DFT results

compound & symmetry & system & theory & remark & result & experiment \\
\hline
C38H22 & P21/c & at 1 GPa & r2SCAN+D3(BJ) & - & longest distance from C to its first shell of neighbours 1.430 Å; change in volume -6.945 % & - \\
V2C (vanadium carbide) & P-3m1, no. 164 & on the lattice of Ta2C & DFT (r2SCAN) & - & density of states within about 0.2 eV of the Fermi level 0.901 states/eV per atom; mean Fermi velocity 1.645 10⁵ m/s; elastic constant C11 -1.90 GPa; elastic constant C12 -232.1 GPa; elastic constant C13 -187.8 GPa; elastic constant C33 -52.41 GPa & - \\
MnCoCdSi & P4mm & - & PET-OMat-S (machine-learned potential) & - & volume 13.5 Å³ per atom & - \\
LaCo2B2 (lanthanum cobalt boride) & I4/mmm, no. 139 & +3% uniaxial strain along [001], other dimensions held & DFT (r2SCAN) & doubtful & energy relative to the unstrained cell 6.958 meV/atom & - \\
C4H9NO3 & P212121, no. 19 & - & rVV10 & - & energy of formation -0.57 eV per atom & formation enthalpy = -776.3 kJ/mol \\
B2 ScRu & - & - & PET-OMat-S (machine-learned potential) & - & bulk modulus 137 GPa & - \\
PbSn2Mg2Te5 & I4mm & +2% uniaxial strain along [110] & M06-SX & - & calculated band gap 0.93 eV & - \\
LiIn2Se3I & Cm, no. 8 & - & HSE12s & - & calculated smallest direct gap 2.322 eV & - \\
Zr3S4Te2 & P3m1 & at 4.5 GPa & rev-vdW-DF2 & - & volume 22.5 Å³ per atom & - \\
HfCuSiP & P4/nmm, no. 129 & - & DFT (r2SCAN) & - & volume 14.9 Å³ per atom & - \\
Sb2O5 & C2/c, no. 15 & - & DFT (r2SCAN) & - & volume 11.5 Å³ per atom & volume = 11.37 Å³/atom (diffraction) \\
Co-Rh-Ir compound Co8RhIr & P3m1, no. 156 & - & SevenNet-0 (machine-learned potential) & - & lowest optical phonon at the zone centre (negative if imaginary) 34.22 cm⁻¹ & - \\
Bi6O8Se & R-3, no. 148 & - & MACE-MPA-0 (machine-learned potential) & - & bulk modulus 26 GPa & - \\
Ti2N2S & P-3m1, no. 164 & - & r2SCAN+D3(BJ) & - & energy of formation -1.67 eV per atom & - \\
Ta3MoC4 (tantalum molybdenum carbide) & I4/mmm, no. 139 & - & r2SCAN+SOC & - & energy of formation -0.52 eV per atom & - \\
Sn5C4O & R-3m, no. 166 & - & DFT-PBEsol & - & elastic constant C33 275.3 GPa; elastic constant C44 31.64 GPa; Poisson's ratio (Hill average) 0.334; longitudinal speed of sound in a polycrystal 5.106 km/s; transverse speed of sound in a polycrystal 2.547 km/s; elastic Debye temperature 354.6 K & - \\